r2SCAN predicts that CrMnLa2O6 (space group C2/m, #12) has a volume of 11.9 Å³ per atom.
r2SCAN predicts that Cs2LiF3 (space group Cmcm) has a volume of 20.6 Å³ per atom.
rev-vdW-DF2 gives BeICl (space group C2/c, #15) a volume of 28.9 Å³ per atom.
r2SCAN predicts that RbAs (space group P21/c) has a volume of 34.5 Å³ per atom. Experiment gives RbAs (P212121) a volume of 34.27 Å³/atom (diffraction).
r2SCAN gives Lu2B (space group P-3m1) a volume of 19.6 Å³ per atom.
r2SCAN gives Au2YLa (space group Amm2, #38) a volume of 25.8 Å³ per atom.
r2SCAN gives SnYbAs (space group P4/nmm, #129) a volume of 25.9 Å³ per atom.
r2SCAN predicts that CdCuScP2 (space group P3m1, #156) has a volume of 18.6 Å³ per atom.
r²SCAN+rVV10 predicts that Rb2GeS2 (space group P2_1/m, #11) has a volume of 30.0 Å³ per atom.
r²SCAN+rVV10 predicts that AgCsF6 (space group R-3m, #166) has a volume of 17.4 Å³ per atom.
r²SCAN+rVV10 predicts that NbSeS2 (space group P-1, #2) has a volume of 20.1 Å³ per atom.
PBEsol gives Be2Rh (space group I4/mmm, #139) a volume of 9.7 Å³ per atom.